DFT results

Crystal  Symmetry  System  Theory  Remark  Mean atomic volume [A^3/atom]  measured
orthorhombic PtY  Cmcm  -  r2SCAN meta-GGA  -  22  -
orthorhombic InZnMg2  Cmmm  -  PET-OMat-S (machine-learned potential)  -  21  -
monoclinic Ge5Si  P21  -  DFT (PBEsol)  -  20  -
triclinic PtTeCl2  P-1  -  rev-vdW-DF2  doubtful  24  -
trigonal Na2Se  P-3m1  -  DFT (PBEsol)  -  28  Na2Se (Fm-3m): volume = 26.31 Å³/atom (diffraction)
cubic MoTi  Fd-3m  -  DFT (PBEsol)  -  15  -
ZrWSi  Ima2  -  DFT (PBEsol)  -  16  -
BaSrCaWO6  I-4  -  DFT (PBEsol)  -  14  -
orthorhombic Ti2SiGe  Cmmm  -  r2SCAN-L  -  15  -
monoclinic RuOsSe4  P21/c  -  r2SCAN meta-GGA  -  18  -
antiperovskite InLa3O  Pm-3m  -  r2SCAN+SOC  -  26  -
tetragonal Ta4C  I41/amd  -  DFT (PBEsol)  -  15  -
ZnTe  -  uniaxial strain ε = +2.4% along [001]  DFT-LDA  -  27  unstrained ZnTe (F-43m): volume = 28.22 Å³/atom (diffraction)
orthorhombic Ge2CN4  Aea2  -  MS0  -  14  -
tetragonal AlMn4C  I422  -  DFT (PBEsol)  -  10  -
rhombohedral ZnCd6Se7  R3m  -  DFT (PBEsol)  -  27  -
tetragonal Pb2Fe  P42/mnm  -  DFT (PBEsol)  not the ground state  24  -